First-principles data

When AgZnGaTe3 (space group Cm) is calculated with mTASK, the calculated minimum direct band gap is 0.914 eV.
When the (100) surface of Al2MoO6 (space group P42/mnm) (4.5 Å film) is calculated with hybrid DFT (HSE06), the calculated minimum direct band gap is 3.253 eV.
When tetragonal Sn2PbSSe2(110) (space group I4/mmm, No. 139) (slab thickness = 14.8 Å) is calculated with hybrid DFT (HSE06), the calculated minimum direct band gap is 0.413 eV.
When a (11-20)-cut slab of ZnKP (thickness of about 8 Å, with substitution of the outermost K by Cs) is calculated with N12, the calculated minimum direct band gap is 1.206 eV.
When the (010) surface of BeZnS2 (space group Pmc21) (6.3 Å film) is calculated with hybrid DFT (HSE06), the calculated minimum direct band gap is 4.301 eV.
We ran hybrid DFT (HSE06) on orthorhombic GaSrP(110) (space group Pnma, No. 62) (slab thickness = 7.7 Å) and found that its calculated minimum direct band gap is 0.289 eV.
We ran r2SCAN+rVV10 on orthorhombic LiO (lithium peroxide) (space group Pnma, No. 62) and found that its calculated minimum direct band gap is 3.640 eV. Measurements on LiO (P63/mmc) find an optical gap of 3.0 eV (powder, 295 K, UV/Vis diffuse reflectance).
When CsAlCl4 (space group Pnma) is calculated with hybrid DFT (HSE06), the calculated minimum direct band gap is 6.832 eV.
We ran DFT-PBEsol on the (101) surface of ZnAl2Se4 (space group I-42m) (14.6 Å film) and found that its calculated minimum direct band gap is 1.966 eV. When bulk ZnAl2Se4 (I-4) is measured, the band gap is 3.5 eV (single crystal, 298 K).
We ran hybrid DFT (HSE06) on monoclinic Al2Ga3P5(100) (space group C2, No. 5) (slab thickness = 8.6 Å) and found that its calculated minimum direct band gap is 1.902 eV.
When a free-standing 2D crystal of trigonal SbSeCl (space group P3m1, No. 156) (3-layer) is calculated with r2SCAN+D3(BJ) (remark: doubtful: the gap is so narrow that the bands may be crossed or inverted), the calculated minimum direct band gap is 0.292 eV.
We ran hybrid DFT (HSE06) on monoclinic LiSeAsS (space group Cm, No. 8) and found that its calculated minimum direct band gap is 0.798 eV.
We ran MS-PBEl on tetragonal MgSO4 (magnesium sulfate) (space group I-4, No. 82) and found that its calculated minimum direct band gap is 6.358 eV.
When the (010) surface of RbCaBrI2 (space group P21/m) (9.2 Å film) is calculated with DFT (r2SCAN), the calculated minimum direct band gap is 4.314 eV.
When a (11-20) film of MgZn3Te4 (about 11 Å thick, with S for the outermost Te) is calculated with DFT (r2SCAN), the calculated minimum direct band gap is 2.519 eV.
When the (110) surface of Rb2TeSe2 (space group Cmc21) (19.0 Å film) is calculated with hybrid DFT (HSE06), the calculated minimum direct band gap is 1.790 eV.